We ran DFT (PBEsol) on VNbCN (Pmm2) and found that its formation energy per atom is -0.78 eV/atom.
We ran DFT (PBE) on HfSnSi2O8 (I-4m2) (-2% biaxial strain in the (110) plane) and found that its calculated smallest direct gap is 2.963 eV.
We ran rVV10 on WMoS2Te2 (P-6m2, no. 187) and found that its incompressibility is 50 GPa.
We ran DFT (PBEsol) on GaAlNP (Cm, no. 8) ((001)-plane biaxial strain: +1.6%) and found that its volume per atom is 15.3 A^3/atom.
We ran EAM (force field) on Pt3Au (Pm-3m) (on the lattice of Ni3Au) (remark: without LO-TO splitting) and found that its maximum zone-center phonon frequency (no LO-TO splitting) is 223 cm^-1.
We ran AM05 on a two-dimensional crystal of WSn3S7Se and found that its calculated E_gap is 0.00 eV.
When AgCu3O2 (R-3m) is calculated with r2SCAN+D4, the calculated smallest direct gap is 0.996 eV.
When FeAl2B6 (R-3m) is calculated with optB88-vdW, the mean density of states in a window of roughly ±0.2 eV centred on EF is 0.156 states/eV per atom, the electron spin polarization in an energy window around EF is 68.92 % and the largest single-site spin moment (m_max) is 1.776 μ_B.
When Sr2HfTiO6 (Amm2, no. 38) (shear strain of +4.5% between the [001] and [100] directions) is calculated with r2SCAN meta-GGA, the me* is 1.93 m_0.
We ran PET-OMAD-S (machine-learned potential) on In4Ga4Se6TeS (Amm2) (+2% uniaxial strain along [010]) and found that its volume per atom is 25.1 A^3/atom.
We ran DFT-LDA on GaB3N2P2 (Imm2) (+1.6% biaxial strain in the (010) plane) and found that its volume per atom is 13.9 A^3/atom.
We ran HSE06@PBE on CsGaS2-mC16 (uniaxially strained by -1% along [010]) and found that its calculated smallest direct gap is 4.053 eV.
We ran DFT (PBE) on AlBiFe2O6 (R3, no. 146) (uniaxially strained by +1.5% along [0001]) and found that its me* is 1.64 m_0.
We ran GW (G0W0 from PBEsol) on LiMgAlF6 (P312) and found that its calculated smallest direct gap is 12.25 eV.
When CSi5 (P-6m2, no. 187) is calculated with r2SCAN meta-GGA, the volume per atom is 16.7 A^3/atom.
When SrCd2S3 (Cmmm, no. 65) is calculated with PBE+D3, the mean density of states in a window of roughly ±0.2 eV centred on EF is 0.115 states/eV per atom.
When In2ScAlN4 (I-42m, no. 121) is calculated with DFT (PBE), the volume per atom is 14.1 A^3/atom.
We ran DFT (PBE) on LiScS2 (R-3m, no. 166) and found that its arithmetic mean of the Voigt and Reuss shear moduli is 37.07 GPa, its VRH Young's modulus is 90.88 GPa, its c11 is 131.7 GPa, its c12 is 32.09 GPa and its c13 is 23.05 GPa.
When NiPS3 (nickel thiophosphate) (C2/m, no. 12) (uniaxially strained by +3% along [100]) is calculated with vdW-DF-cx (remark: not the ground state), the mean density of states in a window of roughly ±0.2 eV centred on EF is 0.623 states/eV per atom, the electron spin polarization in an energy window around EF is 4.71 % and the largest single-site spin moment (m_max) is 0.849 μ_B. In experiments on unstrained NiPS3 (monoclinic layered honeycomb, C2/m), the ordered moment is 1.05 μB (for Ni, quoted from earlier experiment).
We ran DFT (PBE) on MoNbN2 (P-6m2, no. 187) (shear strain of +2.25% between the [0001] and [11-20] directions) and found that its mean density of states in a window of roughly ±0.2 eV centred on EF is 0.471 states/eV per atom, its average electron speed at the Fermi level is 3.805 10⁵ m/s, its energy relative to the unstrained structure is 1.550 meV atom⁻¹ and its tangential stress is 2.196 GPa.
We ran DFT (PBEsol) on t-hafnia (uniaxially strained by -1% along [001]) and found that its energy relative to the unstrained structure is 1.245 meV atom⁻¹ and its σ (uniaxial, tension positive) is -3.367 GPa.
We ran r2SCAN meta-GGA on rutile MgF2 (P42/mnm) (at 10 GPa) and found that its Tm is 1998 K. Experiment gives MgF2 (tetragonal, P42/mnm) at ambient pressure a melting point of 1261 °C.
When Fe5CoB6 (Amm2) (+2.4% biaxial strain in the (100) plane) is calculated with DFT (PBE), the volume per atom is 8.2 A^3/atom.
When ZrAg (Pm-3m, no. 221) is calculated with r2SCAN meta-GGA, the mean density of states in a window of roughly ±0.2 eV centred on EF is 1.552 states/eV per atom, the average electron speed at the Fermi level is 2.794 10⁵ m/s and the relative energy vs. the P4/nmm polymorph is 186.0 meV atom⁻¹.
We ran r2SCAN meta-GGA on IrSi (iridium monosilicide) (Pm-3m, no. 221) and found that its volume per atom is 13.3 A^3/atom. Measurements on IrSi (Pnma) find a volume of 13.99 Å³/atom (diffraction).
We ran r2SCAN meta-GGA on ordered Sc0.5Ga0.5N (P4/mmm, no. 123) (uniaxially strained by -0.8% along [110]) and found that its calculated E_gap is 0.00 eV.
When Ga2AlN3 (Imm2, no. 44) is calculated with rSCAN, the me* is 0.23 m_0.
We ran r2SCAN meta-GGA on Ba2SnTiO6 (Amm2, no. 38) (+1.5% strain along the [001] axis, no transverse cell relaxation) and found that its me* is 0.47 m_0.
When Ga2Al2AsP3 (Fmm2, no. 42) (uniaxially strained by +2% along [010]) is calculated with HSE06@PBE, the calculated smallest direct gap is 2.055 eV.
We ran DFT-LDA on rock-salt silver(I) chloride (Fm-3m, no. 225) and found that its volume per atom is 19.2 A^3/atom. In the lab, AgCl (Fm-3m) shows a volume of 21.33 Å³/atom (diffraction).
We ran SevenNet-l3i5 (machine-learned potential) on Sn3C3Si2 (P3m1, no. 156) and found that its formation energy per atom is 0.27 eV/atom.
When fcc copper is calculated with revPBE, the c44 is 80.72 GPa, the Poisson's ratio (Voigt–Reuss–Hill average) is 0.344, the polycrystalline longitudinal elastic wave velocity vl is 4.705 km s⁻¹, the vt (polycrystal) is 2.297 km s⁻¹ and the Debye temperature (elastic) is 333.2 K. When it is measured, the C44 is 75.4 GPa (fcc), the Poisson's ratio is 0.343 (A1 (fcc)), the longitudinal speed of sound is 4.76 km/s (293 K, ultrasonic), the transverse speed of sound is 2320 m/s (A1 (fcc)) and the Debye temperature is 343 K (calorimetric, low temperature).